## fluorite-type NiSi₂
LAK results
mean atomic volume: 13 Å³ per atom
measured: volume = 13.17 Å³/atom (diffraction)

## MgNb₂O₆ (magnesium niobium oxide) (C2/m)
GGA-PBEsol results
lowest q = 0 optical phonon frequency ν_opt (minus sign if imaginary): -75.36 cm-1
⟨ε∞⟩: 4.468
long-wavelength refractive index n∞ averaged over polarisation directions: 2.114

## YAu₂Ge₂ (yttrium gold germanide) (I4/mmm)
DFT-LDA results
DOS near EF (about ±0.2 eV): 0.251 states/eV per atom

## Hf₃TaCN₃ (P4/mmm)
r²SCAN+D3(BJ)-ATM+SOC results
DOS near EF (about ±0.2 eV): 0.294 states/eV per atom

## AuAg intermetallic (Pmmn)
r²SCAN results
DOS near EF (about ±0.2 eV): 0.308 states/eV per atom
polycrystalline shear modulus in the Voigt-Reuss-Hill approximation: 28.11 GPa
Hill-averaged Young's modulus: 78.52 GPa
Poisson's ratio (Voigt–Reuss–Hill average): 0.397
polycrystalline longitudinal elastic wave velocity vl: 3.367 km s⁻¹
speed of sound (shear waves, polycrystal): 1.392 km s⁻¹

## Rb₂CaCdF₆ (rubidium calcium cadmium fluoride) (Fm3̄m)
r²SCAN results
electron band mass: 0.54 mₑ

## NiTaO₄ (nickel tantalum oxide) (I4̄m2)
AM05 results
DOS near EF (about ±0.4 eV): 0.278 states/eV per atom

## NiAlP (F-43m)
HSEsol results
calculated Eg: 0.0 eV

## MoCdInF6 (P312)
HSE results
remark: without LO-TO splitting
highest-frequency Γ mode without LO–TO splitting: 492 cm-1

## Ba₂Sn₃O₈ (barium tin oxide) (C2/m)
GGA-PBEsol results
calculated minimum direct band gap: 2.775 eV

## YPdGa2 (R-3m)
r²SCAN results
ρab (phonon-limited, 300 K): 22.53 uOhm cm
300 K lattice-scattering resistivity along c: 62.50 uOhm cm
λ: 0.521
electronic MFP λe (T = 300 K): 5.798 nm

## MgGeO3 (R32)
HSE results
calculated minimum direct band gap: 5.123 eV
measured: MgGeO3 (Pbca): optical gap = 5.68 eV (polycrystal, 295 K, diffuse reflectance)

## MgYPt2 (Fm-3m)
r²SCAN results
density: 11.17 g/cm3
⟨dNN⟩: 2.896 Å
lattice parameter a: 6.689 Å
average distance from the Pt site to its 8 nearest neighbors: 2.896 Å

## Y₃AuZn₂ intermetallic (P4/mmm)
GGA-PBEsol results
ab-plane ρ × λ: 13.96 10⁻¹⁶ Ω m²
ρλ figure of merit for c-axis transport: 18.84 10⁻¹⁶ Ω m²
Poisson's ratio (Voigt–Reuss–Hill average): 0.290
polycrystalline longitudinal elastic wave velocity vl: 4.036 km s⁻¹
speed of sound (shear waves, polycrystal): 2.194 km s⁻¹
Debye temperature from elastic constants: 260.3 K

## Ga₂Al₃P₄As (Imm2)
PET-OMAD-S (machine-learned potential) results
lowest q = 0 optical phonon frequency ν_opt (minus sign if imaginary): 71.75 cm-1

## Cu3Au-type HfPt₃
HSE results
mean atomic volume: 16 Å³ per atom
measured: HfPt3 (P63/mmc): volume = 15.83 Å³/atom (diffraction)